Crystal & Space group & System & Theory & Remark & Result & experimental value \\
\hline
HgGeN2 & P-6m2, no. 187 & - & LAK & - & calculated band gap 0.0 eV & - \\
Sr2N (distrontium nitride) & R-3m, no. 166 & - & PBEsol & - & resistivity times mean free path, ρλ (in the basal plane) 25.34 10⁻¹⁶ Ω m²; resistivity times mean free path, ρλ (along c) 181.1 10⁻¹⁶ Ω m² & - \\
Fe2Ni & P-3m1, no. 164 & ε_biax = +1.5% in the (10-10) plane, all other strains zero & PBEsol & - & mean distance to the nearest neighbour 2.420 Å; shortest distance from Ni to its first shell of neighbours 2.439 Å; longest distance from Ni to its first shell of neighbours 2.464 Å & - \\
Ti2GeO6 & C2, no. 5 & - & WC & doubtful & hole mass (harmonic mean over directions) 2.650 m_e & - \\
Co3Ni5B4 & Amm2, no. 38 & ε_biax = -2% in the (001) plane & PBE & - & density of states within about 0.4 eV of the Fermi level 0.870 states/eV per atom; spin polarisation near the Fermi level -23.98 %; largest spin moment on one atom 0.777 μB; energy relative to the unstrained cell 10.37 meV/atom; mean in-plane stress, positive in tension -9.428 GPa & - \\
B2 NiAl & Pm-3m & -3% biaxial strain in the (110) plane & PBE & - & density of states within about 0.2 eV of the Fermi level 0.410 states/eV per atom; mean Fermi velocity 7.068 10⁵ m/s; energy relative to the unstrained cell 25.58 meV/atom; mean in-plane stress, positive in tension -11.86 GPa & - \\
ordered TiSi0.5Ge0.5 & P-6m2, no. 187 & ε_biax = +2% in the (11-20) plane, all other strains zero & PBEsol & - & mean Fermi velocity 2.915 10⁵ m/s; energy relative to the unstrained cell 11.00 meV/atom; mean in-plane stress, positive in tension 5.164 GPa & - \\
Hf2TiS5Se & - & 2D sheet, lattice parameters set to Hf2ZrS5Se values & SCAN & - & ionization energy 6.4 eV & - \\
KLaSn2O6 & Fm-3m & - & LDA+U & - & mean electron mass 0.23 m_e & - \\
Ga2AlN3 & Cm, no. 8 & ε_biax = +1.5% in the (001) plane & HSE06@PBE & - & calculated smallest direct gap 3.688 eV & Ga2AlN3 (alloy, P63mc): band gap = 4.09 eV (film, photoluminescence peak) \\
In6N3P2As & P3m1 & - & MACE-MPA-0 (machine-learned potential) & without LO-TO splitting & top optical phonon 505 cm-1 & - \\
CsGdMo2O8 & Pccm, no. 49 & - & PBE+U & - & net moment 0.6 μB/atom & - \\
ScInN2 & R-3m & - & PET-OMAD-S (machine-learned potential) & - & volume 12 Å³/atom & - \\
YSc5N6 & P-3m1, no. 164 & ε_biax = -2.4% in the (0001) plane & PBEsol & - & volume 11 Å³/atom & - \\
LiGaS2 (lithium gallium disulfide) & P-3m1, no. 164 & - & PBE & - & volume 17 Å³/atom & LiGaS2 (Pna21): volume = 19.90 Å³/atom (diffraction) \\
RuCoPdSi6 & Imm2 & - & r²SCAN & - & density of states within about 0.2 eV of the Fermi level 0.182 states/eV per atom & - \\
CdIn2Se4 (cadmium indium selenide) & I-42m, no. 121 & ε_biax = -2.4% in the (001) plane & PBEsol & - & energy relative to the unstrained cell 6.008 meV/atom; mean in-plane stress, positive in tension -1.443 GPa & - \\
CaCo2Ge2 & I4/mmm, no. 139 & - & revPBE & - & density of states within about 0.2 eV of the Fermi level 0.431 states/eV per atom & - \\
InMnF4 & P-43m, no. 215 & - & LDA & not the ground state & net moment 0.7 μB/atom & - \\
FePt4Co3 & P-4m2 & - & EAM (force field) & - & volume 13 Å³/atom & - \\
Pd2NiCd & Pmm2, no. 25 & lattice parameters set to Pd2NiZn values & PBEsol & - & net moment 0.1 μB/atom & - \\
Cu3As (copper(I) arsenide) & Pm-3m, no. 221 & - & LDA & - & density of states within about 0.2 eV of the Fermi level 0.288 states/eV per atom & - \\
Al2TaNbS8 & C2 & +3% biaxial strain in the (001) plane & PBEsol & - & energy relative to the unstrained cell 4.888 meV/atom; mean in-plane stress, positive in tension 1.124 GPa & - \\
WC-type hafnium(III) nitride & - & - & PBE & - & volume 12 Å³/atom & HfN (Fm-3m): volume = 11.53 Å³/atom (diffraction) \\